Simulation summary

* Fe₂RhCo (Cmcm, #63), biaxially strained by -1.5% in the (001) plane: DFT-PBE unit-cell parameter a 5.775 Å, unit-cell edge length b 8.186 Å, c-axis lattice parameter 4.177 Å, mass density 9.200 g/cc, average nearest-neighbor distance 2.482 Å, shortest Rh–X distance (X in the first shell) 2.490 Å
* ZnTe: DFT-r2SCAN unit-cell parameter a 6.112 Å, mass density 5.613 g/cc, average nearest-neighbor distance 2.647 Å; vs measured: a = 6.104 Å (300 K), density 5.636 g/cm³ (cubic, single crystal, 298 K)
* Ba2ZrTiO6 (Pmm2): DFT-PBEsol unit-cell parameter a 4.102 Å, unit-cell edge length b 8.110 Å, c-axis lattice parameter 4.162 Å, mass density 6.114 g/cc, average nearest-neighbor distance 2.139 Å, shortest O–X distance (X in the first shell) 1.823 Å
* Cd₂Zn₃S₅ (R3m, #160): DFT-PBEsol unit-cell parameter a 3.904 Å, c-axis lattice parameter 48.55 Å, mass density 4.519 g/cc, average nearest-neighbor distance 2.358 Å, shortest Zn–X distance (X in the first shell) 2.313 Å, maximum distance from Zn to its first-shell neighbors 2.366 Å
* InGa₅P₃As₃ (P3m1, #156), under 1.5 GPa pressure: DFT-PBE unit-cell parameter a 4.002 Å, c-axis lattice parameter 19.62 Å, mass density 4.766 g/cc, average nearest-neighbor distance 2.413 Å, shortest As–X distance (X in the first shell) 2.457 Å, maximum distance from As to its first-shell neighbors 2.642 Å
* Hf₂Nb₂CN₃ (Pm, #6), biaxially strained by -0.75% in the (001) plane: DFT-r2SCAN unit-cell parameter a 5.468 Å, unit-cell edge length b 3.144 Å, c-axis lattice parameter 5.575 Å, mass density 10.99 g/cc, average nearest-neighbor distance 2.195 Å, shortest N–X distance (X in the first shell) 2.202 Å
* NbMo₂TaS₈ (P6̄m2, #187), under 1 GPa pressure: r2SCAN+D3(BJ) unit-cell parameter a 3.240 Å, c-axis lattice parameter 24.12 Å, mass density 5.471 g/cc, average nearest-neighbor distance 2.430 Å, shortest S–X distance (X in the first shell) 2.414 Å, maximum distance from S to its first-shell neighbors 2.447 Å
* Fe4Ta2O9 (P-3c1), -0.75% biaxial strain in the (0001) plane: DFT-PBE unit-cell parameter a 5.172 Å, c-axis lattice parameter 14.46 Å, mass density 7.231 g/cc, average nearest-neighbor distance 1.991 Å, shortest Ta–X distance (X in the first shell) 1.921 Å, maximum distance from Ta to its first-shell neighbors 2.139 Å; vs measured: unstrained Fe4Ta2O9 (trigonal corundum-derived, P-3c1): a = 5.232, c = 14.238 Å (296 K, powder XRD)
* ScGaN2 (P3m1): DFT-PBEsol unit-cell parameter a 3.334 Å, c-axis lattice parameter 10.62 Å, mass density 4.636 g/cc, average nearest-neighbor distance 1.994 Å
* LiO3Cl (Pnma): DFT-PBEsol (remark: doubtful) unit-cell parameter a 8.020 Å, unit-cell edge length b 5.847 Å, c-axis lattice parameter 5.083 Å, mean distance d_avg of the 9 nearest atoms from the Li site 2.471 Å
* Co₂Ni₂TiGe (P3m1, #156), under 5 GPa pressure: DFT-PBEsol unit-cell parameter a 3.963 Å, c-axis lattice parameter 4.918 Å, mass density 8.831 g/cc, average nearest-neighbor distance 2.352 Å, mean distance d_avg of the 14 nearest atoms from the Ti site 2.606 Å
* Ag₄NiO₃ (C2/c, #15): PBE+U unit-cell parameter a 11.94 Å, unit-cell edge length b 5.603 Å, c-axis lattice parameter 7.645 Å, conventional unit-cell parameter β 107.5 degrees
* Ca₂PbF₆ (P3̄m1, #164): DFT-PBE unit-cell parameter a 4.017 Å, c-axis lattice parameter 9.840 Å, mass density 4.846 g/cc, average nearest-neighbor distance 2.387 Å
* Ca₂FeSbO₆ (P2₁/m, #11), under 4.5 GPa pressure: DFT-PBE (remark: not the ground state) unit-cell parameter a 5.456 Å, unit-cell edge length b 7.675 Å, c-axis lattice parameter 5.603 Å, mass density 5.007 g/cc, average nearest-neighbor distance 2.051 Å, shortest Fe–X distance (X in the first shell) 1.969 Å
* TiTaAl₂ (Cmmm, #65): DFT-PBEsol unit-cell parameter a 5.596 Å, unit-cell edge length b 8.155 Å, c-axis lattice parameter 2.813 Å, mass density 7.316 g/cc, average nearest-neighbor distance 2.798 Å
* SbB₅P₆ (P6̄2m, #189), under 2 GPa pressure: PBE+D3(BJ) unit-cell parameter a 5.834 Å, c-axis lattice parameter 6.350 Å, mass density 3.209 g/cc, average nearest-neighbor distance 1.905 Å, mean distance d_avg of the 3 nearest atoms from the Sb site 2.363 Å